Computed values

[DFT-r2SCAN] palmierite-type Ba3Nb2O8, biaxially strained by -2.4% in the (0001) plane, cell otherwise fixed: calculated smallest direct gap = 5.517 eV
[rev-vdW-DF2] monoclinic PSbSnSr2 [P21/m], lattice fixed to that of Sr2SbSnAs: calculated smallest direct gap = 0.606 eV
[AM05] orthorhombic HfO4Sn [Cmmm], (001) in-plane biaxial strain of -1.5%: calculated smallest direct gap = 2.452 eV
[GW (G₀W₀@PBEsol)] hexagonal Ga2S3, (0001) in-plane biaxial strain of -2%: calculated smallest direct gap = 3.055 eV; vs measured: unstrained Ga2S3 (Cc): band gap 3.2 eV
[GLLB-SC] tetragonal Cd3Mg2Se6Zn [P-4m2]: calculated smallest direct gap = 2.409 eV
[DFT-r2SCAN] tetragonal Br4CsH2K [I422], lattice fixed to that of CsKH2Cl4: calculated smallest direct gap = 5.308 eV
[optB88-vdW] tetragonal I4K2Se [I4/mmm]: calculated smallest direct gap = 1.338 eV
[PBE0+SOC] β′-MoO3 [P21/c]: calculated smallest direct gap = 3.562 eV; vs measured: MoO3 (orthorhombic alpha-MoO3, Pnma): smallest direct gap 3.2 eV (nanostructure, diffuse reflectance spectroscopy)
[GW (G₀W₀@PBEsol)] rhombohedral Al3InN4 [R3m]: calculated smallest direct gap = 2.242 eV
[DFT-PBEsol] triclinic Br2Cs2I4InSc [P-1]: calculated smallest direct gap = 1.843 eV
[DFT-HSE06] monoclinic BaHf3Se8Sr [Cm]: calculated smallest direct gap = 2.125 eV
[AM05] orthorhombic AlCdNO [Pmc21]: calculated smallest direct gap = 1.565 eV
[vdW-DF-cx] CuNbF6 [Fm-3m]: calculated smallest direct gap = 0.650 eV
[DD-r²SCANH] cubic AlF6La [Fm-3m]: calculated smallest direct gap = 13.09 eV
[DFT-PBEsol] cubic AgCaPSr [F-43m] (remark: doubtful: the gap is so narrow that the bands may be crossed or inverted): calculated smallest direct gap = 0.248 eV
[r²SCAN0+SOC] orthorhombic AsF3 [Pna21], under 1.5 GPa: calculated smallest direct gap = 7.821 eV